DFT results

Calculations on Ru6Co6CuNi3 (Fmm2, no. 42) with DFT-PBEsol yield a volume per atom of 11.6 Å³/atom.
Calculations on TiTaGe (P4/nmm, no. 129) with DFT-PBEsol yield a volume per atom of 16.7 Å³/atom.
Calculations on LiSe8 (Cm) with DFT-PBEsol yield a volume per atom of 27.0 Å³/atom.
Calculations on C2Br3N (P2_1/c, no. 14) (pressure: 1.5 GPa) with r2SCAN+rVV10+SOC yield a volume per atom of 22.6 Å³/atom.
Calculations on ScPbIO6 (P312, no. 149) with DFT-r2SCAN yield a volume per atom of 14.7 Å³/atom.
Calculations on In2Ga2SeTe3 (R3m, no. 160) with DFT-r2SCAN yield a volume per atom of 26.8 Å³/atom.
Calculations on Fe3Al2Si (P-3m1, no. 164) (biaxially strained by +2% in the (0001) plane) with DFT-r2SCAN (remark: doubtful) yield a volume per atom of 11.4 Å³/atom.
With DFT-r2SCAN, we obtain for HfZr3Mo2Ge4 (Amm2, no. 38) a volume per atom of 17.7 Å³/atom.
With HSE06+D3, we obtain for In2AlTeSe2 (Cm, no. 8) (biaxially strained by -3% in the (001) plane) a volume per atom of 29.3 Å³/atom.
With DFT-r2SCAN, we obtain for Fe5Co2Ni (I4/mmm, no. 139) (biaxially strained by -1% in the (001) plane) a volume per atom of 11.4 Å³/atom.
Calculations on LaPdIn2Si (I4mm, no. 107) with PET-OMat-S (machine-learned potential) yield a volume per atom of 22.8 Å³/atom.
Calculations on La2Cu3Sn6 (I4mm) with DFT-PBEsol yield a volume per atom of 23.2 Å³/atom.
With DFT-r2SCAN, we obtain for MgLaAlO4 (Aem2, no. 39) a volume per atom of 13.1 Å³/atom.
With MACE-MPA-0 (machine-learned potential), we obtain for YbCd2P2 (P-3m1, no. 164) a volume per atom of 22.6 Å³/atom.
With r2SCAN+rVV10, we obtain for IrCuZn6 (Pmm2, no. 25) a volume per atom of 13.3 Å³/atom.
Calculations on La2Mn2Al2C (C2/m, no. 12) with DFT-r2SCAN yield a volume per atom of 20.9 Å³/atom.
With MEAM (force field), we obtain for 4H hexagonal Ag (-2% strain applied along the [11-20] axis) a volume per atom of 16.8 Å³/atom. When unstrained Ag (P63/mmc) is measured, the volume is 18.04 Å³/atom (diffraction).
With DFT-r2SCAN, we obtain for WMoC (Pca2_1, no. 29) (+1.6% strain applied along the [001] axis) a volume per atom of 12.6 Å³/atom.
Calculations on TaCoSi (F-43m, no. 216) with DFT-PBEsol yield a volume per atom of 14.4 Å³/atom.
Calculations on C10Br8N2 (P2_1/c, no. 14) with HSE06+D3(BJ) yield a volume per atom of 20.6 Å³/atom.
Calculations on CrS (P63/mmc) with DFT-r2SCAN (remark: not the ground state) yield a volume per atom of 16.7 Å³/atom. In the lab, it shows a volume of 14.81 Å³/atom (diffraction).
Calculations on ZrVFe2Ir2Ga2 (P-4m2, no. 115) with DFT-PBEsol yield a volume per atom of 13.7 Å³/atom.
Calculations on rock-salt CdS (pressure: 7.5 GPa) with r2SCANh yield a volume per atom of 18.8 Å³/atom. Measurements on CdS (F-43m) at ambient pressure find a volume of 24.81 Å³/atom (diffraction).
With PBEsol+U, we obtain for TlNiAlF6 (P312) (+3.6% biaxial strain in the (0001) plane) a volume per atom of 15.6 Å³/atom.